First-principles data

Within GGA-PBEsol, magnesite (magnesium carbonate) (#167) (at 10 GPa) is found to have a shear modulus (Hill average) of 81.82 GPa, a Young's modulus (Hill average) of 209.7 GPa, an elastic constant C11 of 332.0 GPa, an elastic constant C12 of 112.2 GPa and an elastic constant C13 of 100.3 GPa. When MgCO3 (R-3c) at ambient pressure is measured, the shear modulus is 68 GPa (Voigt-Reuss-Hill average of ultrasonic constants) and the C12 is 76 GPa (Brillouin scattering). When MgCO3 (magnesite, R-3c) at ambient pressure is measured, the Young's modulus is 169.7 GPa, the C11 is 259 GPa (298 K) and the C13 is 58.8 GPa (298 K). LuScIn2N4 (R-3m) was studied in PET-OMat-S+D3(BJ) (machine-learned potential), where its bulk modulus equals 182 GPa. Sn7GeAs8Se8 (#3) (at 2 GPa) was studied in HSE06+D3(BJ), where its calculated band gap equals 1.74 eV. Within GGA-PBEsol, HfO2 (Pca21) (-1.5% uniaxial strain along [001]) is found to have a lowest optical phonon at the zone centre (negative if imaginary) of 126.7 cm⁻¹, a mean lattice thermal conductivity at 300 K of 12.69 W/(m K) and a mean lattice thermal conductivity at 300 K with a single isotope of each element of 12.73 W/(m K). Experimentally, unstrained HfO2 (monoclinic, P21/c) has a thermal conductivity of 1.14 W/(m K). Within r2SCAN+SOC, Cu3AsTe2Se2 (C2) (+1% uniaxial strain along [001]) is found to have a density of states within about 0.2 eV of the Fermi level of 0.281 states/eV per atom. Within r²SCAN, NiMgZn5 (P4/mmm) is found to have a volume of 15.1 Å³/atom. CuZnBa2P2 (#187) was studied in r²SCAN, where its volume equals 24.0 Å³/atom. PdCu2Mg6 (#164) was studied in DFT-LDA, where its density of states within about 0.2 eV of the Fermi level equals 0.310 states/eV per atom.